tetragonal Cs3MnI5 [I4/mcm], neutral missing I atom (next to 6 Cs), calculated in a cell of 36 atoms; r²SCAN; mean radial shift ⟨Δr⟩ of the defect's first neighbours (negative if inward): 0.252 Å; largest displacement of a host atom: 0.303 Å
hexagonal Au2InSn3 [P-6m2], neutral antisite In on the Au sublattice (next to 1 Au, 1 In and 6 Sn), calculated in a cell of 36 atoms; GGA-PBEsol; electronic DOS in a window of about ±0.4 eV centered on the Fermi energy: 0.420 states/eV per atom
cubic Fr2TaCl6 [Fm-3m], Br-for-Cl substitution, 1 of 24 replaced; r²SCAN; a-axis lattice constant: 10.57 Å; d_avg (doped site to nearest atom): 2.578 Å; atomic volume change ΔΩ/Ω0: 0.705 %
monoclinic PdSe6Cl2 [P21/c]; PBEsol+DMFT; long-time d-shell moment in the paramagnet (maximum over sites): 0.022 μ_B; largest instantaneous d-electron local moment: 0.826 μ_B
cubic FeCoNiAl [F-43m], Mn-for-Co substitution, 1 of 8 replaced; HSE12s; electronic DOS in a window of about ±0.4 eV centered on the Fermi energy: 0.237 states/eV per atom; spin polarisation in the vicinity of the Fermi level: -9.75 %; max. atomic spin moment ms: 3.762 μ_B
Ca2NiCu [R3m]; LDA (remark: doubtful); average vF: 3.907 10⁵ m/s
monoclinic Cd3HgZn2Se6 [Cm], neutral missing Se atom (next to 2 Cd, 1 Hg and 1 Zn), calculated in a cell of 36 atoms; r²SCAN; calculated largest energy gap near the Fermi level: 1.378 eV; calculated HOMO-LUMO gap: 1.378 eV
trigonal La2Pd3NiGa2 [P3m1], neutral antisite Ni on the Ga sublattice (next to 3 Ni and 3 Pd), 32-atom simulation cell, with respect to the elemental phases; r²SCAN; formation energy: 1.2 eV
hexagonal Mn6Ge2P (10-10) surface [P-62m], slab thickness = 5.5 Å; HSEsol; electronic DOS in a window of about ±0.2 eV centered on the Fermi energy: 0.430 states/eV per atom; spin polarisation in the vicinity of the Fermi level: -48.79 %; max. atomic spin moment ms: 4.072 μ_B
VCr4Ir5 [P4/mmm], Co substituting for Ir (site 3 of 3), 20% Co; vdW-DF-C09; electronic DOS in a window of about ±0.4 eV centered on the Fermi energy: 1.090 states/eV per atom
Cu2Te [Cmcm], sheet, 1 layer; r2SCAN+rVV10; electronic DOS in a window of about ±0.2 eV centered on the Fermi energy: 0.467 states/eV per atom
zircon-type DyVO4 (110) surface, slab thickness = 5.0 Å; HSE06; calculated band gap: 4.6 eV; vs experiment: bulk DyVO4 (I41/amd): band gap 3.65 eV (powder, diffuse reflectance)
trigonal MgCd3Zn2Se6 [P3m1], neutral missing Se atom (site 3 of 6), calculated in a cell of 48 atoms; HSE06; mean radial shift ⟨Δr⟩ of the defect's first neighbours (negative if inward): -0.403 Å; largest displacement of a host atom: 0.723 Å
hexagonal ScAuGa [P-6m2], Hg-for-Ga substitution, 1 of 12 replaced; r²SCAN (remark: doubtful); ΔE_sub: 1.0 eV
orthorhombic Ag3PSe4 [Pmn21], Si-for-Se substitution (site 1 of 3), 6.25% Si doping; r²SCAN; a-axis lattice constant: 7.817 Å; lattice parameter b: 7.365 Å; c lattice constant: 6.735 Å; d_avg (doped site to nearest atom): 2.320 Å; atomic volume change ΔΩ/Ω0: -0.607 %
AuAg2 [Fddd], Ga substituting for Au, 1 in 8; r2SCAN+SOC; electronic DOS in a window of about ±0.4 eV centered on the Fermi energy: 0.268 states/eV per atom